Computed values

With r2SCAN+rVV10, we obtain for trigonal Mn₂HgCd₃Te₆ (space group P3m1) (cell parameters taken from Cd₃HgZn₂Te₆) a total magnetic moment per atom of 0.83 μB/atom.
Calculations on trigonal PbCoRuO₆ (space group P312) (under 8 GPa) with HSEsol yield a total magnetic moment per atom of 0.33 μB/atom.
With optB88-vdW, we obtain for cubic SnCoMn₂ (space group F4̄3m) (+2.4% strain along the [111] axis, no transverse cell relaxation) a total magnetic moment per atom of 1.91 μB/atom. Experimentally, unstrained SnCoMn2 (F-43m) has a saturation moment per atom of 0.745 μB (polycrystal, 5 K, SQUID).
With LDA, we obtain for tetragonal NiCoIr₁₀ (space group I4/mmm) a total magnetic moment per atom of 0.14 μB/atom.
With PBEsol, we obtain for monoclinic Fe₃NiCo₂ (space group C2/m) a total magnetic moment per atom of 1.96 μB/atom.
With BLYP, we obtain for tetragonal Co₃Fe₂Mn (space group P4/mmm) (+2.4% biaxial strain parallel to (110)) a total magnetic moment per atom of 2.30 μB/atom.
Calculations on tetragonal CoRh₅ (space group P4/mmm) (under 6 GPa) with BLYP+SOC yield a total magnetic moment per atom of 0.00 μB/atom.
Calculations on tetragonal FeMn₂Ti₃ (space group P4/mmm) with r2SCAN (remark: doubtful) yield a total magnetic moment per atom of 0.37 μB/atom.
Calculations on MnPt2 (space group Immm) with HSE06 (remark: not the ground state) yield a total magnetic moment per atom of 1.56 μB/atom.
Calculations on Mn2FeAl (space group F-43m) with LDA (remark: doubtful) yield a total magnetic moment per atom of 0.25 μB/atom.
Calculations on tetragonal Ga₃Fe₄ (space group I4/mmm) with HSE06 yield a total magnetic moment per atom of 1.60 μB/atom.
With r2SCAN, we obtain for tetragonal FeMn₂Ta₃ (space group P4/mmm) a total magnetic moment per atom of 0.14 μB/atom.